compound & symmetry & system & measured & functional & mean atomic volume [Å^3/atom] \\
\hline
RhRuScSb & No. 216 & spin polarization neglected & - & r²SCAN & 16.3 \\
Co$_2$BaO$_4$ & No. 44 & - & - & r²SCAN+U & 15.8 \\
Sn$_3$PbO$_8$ & No. 31 & - & - & r²SCAN+rVV10 & 12.5 \\
KHSO$_4$ & No. 33 & - & KHSO4 (Pbca): volume 13.96 Å³/atom (294 K, diffraction) & r²SCAN & 13.3 \\
CrRbH$_2$O & No. 63 & - & - & r²SCAN & 15.0 \\
Pd$_6$Cs$_3$Se$_8$ & No. 38 & - & - & GGA-PBEsol & 29.6 \\
NbFeO$_4$ & No. 109 & - & NbFeO4 (P2/c): volume 10.82 Å³/atom (diffraction) & r²SCAN+rVV10 & 11.0 \\
double perovskite AlSr$_2$SbO$_6$ & - & - & - & GGA-PBE & 12.1 \\
Mo$_3$Fe$_2$O$_{12}$ & No. 44 & - & - & r²SCAN+U & 15.3 \\
spinel MgTi2S4 & Fd-3m & - & - & GGA-PBE & 19.8 \\
FeTa$_2$ & No. 140 & - & - & r²SCAN & 15.7 \\
RbPbLu4Te4 & P-3m1 & - & - & r²SCAN & 31.6 \\